With DFT-PBEsol, we obtain for tetragonal BeCu<sub>2</sub>SiTe<sub>4</sub> in I-42m, No. 121 (remark: doubtful: the gap is so narrow that the bands may be crossed or inverted) a calculated smallest direct gap of 0.239 eV.

With WC, we obtain for LiCo2IO6 in R3 (remark: doubtful: the gap is so narrow that the bands may be crossed or inverted) a calculated smallest direct gap of 0.367 eV.

Calculations on tetragonal MgS<sub>4</sub>Zn<sub>3</sub> in P-4m2, No. 115 (in the CdZn<sub>3</sub>S<sub>4</sub> lattice) with evGW0@r²SCAN yield a calculated smallest direct gap of 3.910 eV. Experimentally, Zn0.75Mg0.25S (alloy, P63mc) has a band gap of 3.95 eV (film, 300 K, optical transmission).

With DFT-HSE06, we obtain for kesterite Cu<sub>2</sub>GeTe<sub>4</sub>Zn (biaxially strained by -0.5% in the (110) plane) a calculated smallest direct gap of 0.851 eV, an E<sub>strained</sub> − E<sub>unstrained</sub> of 0.444 meV atom⁻¹ and an avg. in-plane stress (+ = tension) of -0.517 GPa.